| Crystal | Space group | Theory | Largest local spin magnetic moment μ_spin [Bohr magnetons] | lab value |
|---|---|---|---|---|
| Cu2USi2 | I4/mmm | r²SCAN | 2.359 | ordered moment = 2 μB (for U, neutron powder diffraction) |